First-principles data

When CrIn8Si7O28 [Cm, No. 8] is calculated with B3LYP, the volume is 12.4 Å³/atom.
When InCu2BSe4 [I-4, No. 82] is calculated with HSE06+D3, the volume is 19.9 Å³/atom.
We ran r2SCAN on Sn3In3La2 [P4mm, No. 99] and found that its volume is 27.5 Å³/atom.
We ran r2SCAN on In2CuAgS4 [I-4, No. 82] and found that its volume is 22.8 Å³/atom.
When TiSn3O8 [Immm] is calculated with rev-vdW-DF2, the volume is 11.9 Å³/atom.
We ran r2SCAN+rVV10 on InCuGeSe4 [I-4, No. 82] and found that its volume is 25.1 Å³/atom.
When NbMn2 [P63/mmc] (no spin) is calculated with r2SCAN, the volume is 12.9 Å³/atom.
When CdAgSb [F-43m, No. 216] is calculated with r2SCAN+rVV10, the volume is 23.7 Å³/atom.
When ferric orthophosphate (FePO4) [Pbca, No. 61] is calculated with r2SCAN+U, the volume is 15.9 Å³/atom. Experimentally, FePO4 (Pbca) has a volume of 15.67 Å³/atom (295 K, diffraction).
We ran r2SCAN on SnK2Se3 [P21/c, No. 14] and found that its volume is 35.4 Å³/atom.
When Mg3ZnO4 [P-43m] is calculated with r2SCAN, the volume is 11.8 Å³/atom.
We ran r2SCAN on Sn3Zr5H [P63/mcm, No. 193] and found that its volume is 20.4 Å³/atom.